C10H20CaN2O8S2 (P-1): theory against experiment

### Volume
| source | value | notes |
|---|---|---|
| r2SCAN+rVV10 | 9.01 Å³/atom | calculated |
| lab | 9.52 Å³/atom | 293 K, diffraction |